Calculated properties

Calculations on monoclinic Cd5P2I4 (space group Cm, No. 8) with r²SCAN yield a r2SCAN high-frequency relative permittivity of 5.62.
Calculations on trigonal Ge(SeO3)2 (space group P-3, No. 147) with r²SCAN yield a r2SCAN high-frequency relative permittivity of 3.52.
Experiment gives Bi2S3 (orthorhombic, Pnma) an electronic permittivity of 10.9. With r²SCAN, we obtain for Bi2S3 (space group P21/m) a r2SCAN high-frequency relative permittivity of 10.24.
Calculations on monoclinic Ag2CdSiTe2Se2 (space group C2, No. 5) with r²SCAN yield a r2SCAN high-frequency relative permittivity of 8.24.
With r²SCAN, we obtain for tetragonal PdSn2O6 (space group P42/mnm, No. 136) a r2SCAN high-frequency relative permittivity of 6.51.
Calculations on orthorhombic GaAl2F7 (space group Pmc21, No. 26) with r²SCAN yield a r2SCAN high-frequency relative permittivity of 4.95.
With r²SCAN, we obtain for rhombohedral ordered In0.5Ga0.5F3 (space group R-3, No. 148) a r2SCAN high-frequency relative permittivity of 2.24.
Calculations on monoclinic Zn4Sn3O10 (space group C2/m, No. 12) with r²SCAN yield a r2SCAN high-frequency relative permittivity of 4.18.
With r²SCAN, we obtain for CsGeTe2 (space group P21/c) a r2SCAN high-frequency relative permittivity of 6.51.
Calculations on LiMgScWN4 (space group Pc) with r²SCAN yield a r2SCAN high-frequency relative permittivity of 5.81.
In the lab, Sc2O3 (Ia-3) shows an electronic permittivity of 3.96 (square of refractive index). With r²SCAN, we obtain for B-type Sc2O3 (space group C2/m) a r2SCAN high-frequency relative permittivity of 4.63.
Calculations on monoclinic ThVO4Cl (space group C2/m, No. 12) with r²SCAN yield a r2SCAN high-frequency relative permittivity of 4.03.
With r²SCAN, we obtain for monoclinic ordered Cs1.5K0.5ReN3 (space group Cm, No. 8) a r2SCAN high-frequency relative permittivity of 4.24.
With r²SCAN, we obtain for tetragonal ZnBe4Se5 (space group I-4, No. 82) a r2SCAN high-frequency relative permittivity of 5.75.
With r²SCAN, we obtain for orthorhombic RbKPt (space group Pnma, No. 62) a r2SCAN high-frequency relative permittivity of 5.44.
With r²SCAN, we obtain for tetragonal HgAu2O4 (space group I41/a, No. 88) a r2SCAN high-frequency relative permittivity of 7.83.
With r²SCAN, we obtain for cubic YAlF6 (space group Fm-3m, No. 225) a r2SCAN high-frequency relative permittivity of 1.89.
With r²SCAN, we obtain for orthorhombic Rb2SnCl2F2 (space group Pnma, No. 62) a r2SCAN high-frequency relative permittivity of 2.74.
Calculations on tetragonal MgGa2GeN4 (space group I-42m, No. 121) with r²SCAN yield a r2SCAN high-frequency relative permittivity of 5.13.
Calculations on monoclinic Rb2NaSbSeS3 (space group Cm, No. 8) with r²SCAN yield a r2SCAN high-frequency relative permittivity of 3.98.
As measured, CuAlO2 (R-3m) has an electronic permittivity of 5.1 (single crystal, in the basal plane, fit to refractive-index dispersion from interference fringes). With r²SCAN, we obtain for delafossite CuAlO2 (space group R-3m) a r2SCAN high-frequency relative permittivity of 5.25.
Calculations on Sc6Ti2O13 (space group Amm2) with r²SCAN yield a r2SCAN high-frequency relative permittivity of 4.25.
With r²SCAN, we obtain for triclinic LiGaTiGeO6 (space group P1, No. 1) a r2SCAN high-frequency relative permittivity of 4.06.
With r²SCAN, we obtain for trigonal YCuTe2 (space group P3m1, No. 156) a r2SCAN high-frequency relative permittivity of 10.38.
Calculations on tetragonal LiAg2SbS4 (space group I-42m, No. 121) with r²SCAN yield a r2SCAN high-frequency relative permittivity of 6.37.
With r²SCAN, we obtain for trigonal YGeAsO6 (space group P-31c, No. 163) a r2SCAN high-frequency relative permittivity of 3.65.
Calculations on orthorhombic ordered ZnSn0.5Si0.5N2 (space group Pmn21, No. 31) with r²SCAN yield a r2SCAN high-frequency relative permittivity of 5.61.
With r²SCAN, we obtain for trigonal BaBe2As2 (space group P-3m1, No. 164) a r2SCAN high-frequency relative permittivity of 10.52.
Calculations on Si2ON2 (space group Cmc21) with r²SCAN yield a r2SCAN high-frequency relative permittivity of 3.19.
Calculations on orthorhombic K2BeSe2 (space group Ibam, No. 72) with r²SCAN yield a r2SCAN high-frequency relative permittivity of 3.80.
Calculations on tetragonal BiScO4 (space group P-421m, No. 113) with r²SCAN yield a r2SCAN high-frequency relative permittivity of 5.51.
With r²SCAN, we obtain for Ag2MgTe2 (space group Fdd2) a r2SCAN high-frequency relative permittivity of 8.24.